## MgCr2O4 in I41/amd, +2% equibiaxial strain in (001)
r²SCAN results
net magnetic moment μ: 0.00 Bohr magnetons per atom

## WVS3Se in P3m1
DFT-LDA results
net magnetic moment μ: 0.10 Bohr magnetons per atom

## LaMnAu2 in P4/mmm, +2% biaxial strain in the (001) plane, other dimensions held
GGA-PBE results
net magnetic moment μ: 1.03 Bohr magnetons per atom

## Sr2NiBi2O6 in Cmce
r²SCAN results
net magnetic moment μ: 0.01 Bohr magnetons per atom

## B2 NiMn in Pm-3m, at 10 GPa
MS2 results
net magnetic moment μ: 2.30 Bohr magnetons per atom

## FePtSe2 in P-3m1
GGA-PBE results
net magnetic moment μ: 0.71 Bohr magnetons per atom

## Ca2ScFe3O8 in P4/mmm
r²SCAN results
net magnetic moment μ: 0.00 Bohr magnetons per atom

## TiAu2 in I4/mmm
r²SCAN results
net magnetic moment μ: 0.18 Bohr magnetons per atom

## Gd2Ag2In in P4/mbm
PBE+U results
net magnetic moment μ: 3.03 Bohr magnetons per atom

## SrMn2Si2 in P4mm
GGA-PBE results
net magnetic moment μ: 0.88 Bohr magnetons per atom

## MnPSe3, sheet
DFT-LDA results
remark: not the ground state
net magnetic moment μ: 0.90 Bohr magnetons per atom

## CoPtNi in Imm2
r²SCAN results
net magnetic moment μ: 1.01 Bohr magnetons per atom

## Cr3Se4, sheet, -1% uniaxial strain along the shortest lattice vector
DFT-LDA results
net magnetic moment μ: 1.42 Bohr magnetons per atom

## FeCoPtNi in Pmmm
SCAN results
net magnetic moment μ: 1.54 Bohr magnetons per atom
experiment: Fe0.25Co0.25Ni0.25Pt0.25 (alloy, Fm-3m): saturation moment per atom 1.464 μB (magnetization isotherm at 50 K)

## Sr5Cr2V3O14 in P1
PBE+U results
net magnetic moment μ: 0.38 Bohr magnetons per atom

## NiCl2 in R-3m, using the NiBr2 cell parameters
DFT-LDA results
net magnetic moment μ: 0.67 Bohr magnetons per atom

## VFeP2S6 in C2, under 1 GPa pressure
HSE results
net magnetic moment μ: 0.10 Bohr magnetons per atom

## CaMn2Si4O12 in C2
r2SCAN+rVV10 results
net magnetic moment μ: 0.42 Bohr magnetons per atom

## 1:2 ordered perovskite Sr3NiTa2O9
PBE+U results
net magnetic moment μ: 0.13 Bohr magnetons per atom

## hexagonal GdCl3, ε_[0001] = +1%, uniaxial
r²SCAN results
net magnetic moment μ: 1.75 Bohr magnetons per atom
experiment: unstrained GdCl3 (P63/m): saturation moment per atom 1.75 μB

## Fe2Pt3Co3 in P4mm
GGA-PBEsol results
net magnetic moment μ: 1.42 Bohr magnetons per atom

## MnFe2Pd4Ni5 in Pmm2
DFT-LDA results
net magnetic moment μ: 1.14 Bohr magnetons per atom

## Fe6GaSn in P-6m2, spins ferromagnetic
GGA-PBEsol results
net magnetic moment μ: 1.60 Bohr magnetons per atom

## Sr2TiRuO6 in I4/m, +1% equibiaxial strain in (001)
GGA-PBE results
net magnetic moment μ: 0.20 Bohr magnetons per atom